DFT results

Q: What does PET-OMat-S (machine-learned potential) give for barium strontium calcium antimonide (BaSr₃Ca₄Sb₄) (Amm2)?
A: The transverse speed of sound in a polycrystal is 2.341 km/s and the elastic Debye temperature is 233.6 K.

Q: What does SevenNet-0 (machine-learned potential) give for Mo5RhAl2 (P-4m2)?
A: The formation energy is -0.3 eV per atom.

Q: What does DFT (PBEsol) give for MnP-type PdSi (Pnma)?
A: The lowest optical phonon at the zone centre (negative if imaginary) is 94.40 cm⁻¹.

Task: estimate the LDA (VWN) result for Ca4S3Se (P4/mmm) (at 1.5 GPa).
Answer: theoretical smallest direct gap 1.980 eV

Q: What does HSE12s+SOC give for Lu₆N₃S₂O (C2/m)?
A: The density of states within about 0.4 eV of the Fermi level is 0.225 states/eV per atom.

Task: estimate the DFT (PBEsol) result for intermetallic MgScNiCu (F4̄3m).
Answer: formation energy -0.3 eV per atom

Task: estimate the hybrid DFT (HSE06) result for intermetallic Zr₅Co (P4/mmm).
Answer: bulk modulus 107 GPa

Q: What does PET-OMat-S (machine-learned potential) give for intermetallic NbRhAu (I4mm) (remark: doubtful: the cell is unstable against strain in DFT)?
A: The elastic constant C44 is 79.64 GPa and the Poisson's ratio (Hill average) is 0.381.

Q: What does OFR2 give for intermetallic Ta₃NbRh₄In₂ (Amm2) ((010) plane strained biaxially by +1.6%, remaining dimensions unchanged)?
A: The density of states within about 0.2 eV of the Fermi level is 0.751 states/eV per atom.

Q: What does DFT (PBEsol) give for Y2HfN (Immm)?
A: The volume is 21 Å³ per atom.

As measured, unstrained ScNbO4 (monoclinic wolframite-type, P2/c) has a band gap of 4.8 eV (powder, UV-vis diffuse reflectance).
Task: estimate the evGW0@r2SCAN result for scandium niobium oxide (ScNbO₄) (C2/m) (+2.4% (001) biaxial strain).
Answer: theoretical band gap 5.4 eV

Q: What does hybrid DFT (HSE06) give for intermetallic Co₄Ni (Immm) (+1.2% (100) biaxial strain)?
A: The density of states within about 0.2 eV of the Fermi level is 0.252 states/eV per atom, the spin polarisation near the Fermi level is -5.53 %, the largest spin moment on one atom is 2.205 μB, the energy relative to the unstrained cell is -10.41 meV/atom and the mean in-plane stress, positive in tension is 3.471 GPa.

Q: What does PBEsol+SOC give for potassium yttrium iron oxide (KY₂FeO₆) (R3̄)?
A: The largest spin moment on one atom is 2.321 μB and the largest orbital moment on one atom, in size is 0.002 μB.

Task: estimate the DFT (PBEsol) result for lanthanum tin antimonide (LaSn₂Sb) (P4/mmm).
Answer: volume 27 Å³ per atom

Task: estimate the hybrid DFT (HSE06) result for BaSbAsO₆ (P312).
Answer: formation energy -1.9 eV per atom

Q: What does DD-r2SCANH give for rubidium palladium telluride (Rb₂PdTe₂) (Immm)?
A: The theoretical band gap is 1.5 eV.